First-principles data

[DFT (PBE)] Cd₂Zn₃Se₂Te₃ [R3m, #160], (112̄0) facet, 4.4 Å film: VBM depth below vacuum = 5.58 eV
[DFT-LDA] Sb₂Se₂Te [R3m, #160], sheet, 2 layers (remark: doubtful): VBM depth below vacuum = 5.66 eV
[DFT (PBEsol)] HfSnO4 [P21/c], (010) surface, 9.6 Å film: VBM depth below vacuum = 7.86 eV
[DFT-LDA] CdHgTe₂ [P3m1, #156], (112̄0) facet, 9.1 Å film: VBM depth below vacuum = 5.36 eV
[DFT (PBEsol)] cadmium telluride, (110) facet, 11.5 Å film: VBM depth below vacuum = 5.24 eV; vs measured: ionisation energy = 5.8 eV ((110) face)
[HSE06@PBE] rutile SnO2 [P42/mnm], (001) surface, 4.8 Å film: VBM depth below vacuum = 7.62 eV; vs measured: SnO2 (P42/mnm): ionisation energy = 8.6 eV
[r2SCAN+rVV10] Mo2S3Se [P21/m], sheet, 2 layers: VBM depth below vacuum = 5.24 eV
[DFT (PBE)] sodium chloride, (110) facet, 4.0 Å film: VBM depth below vacuum = 6.55 eV; vs measured: NaCl (Fm-3m): ionisation energy = 9 eV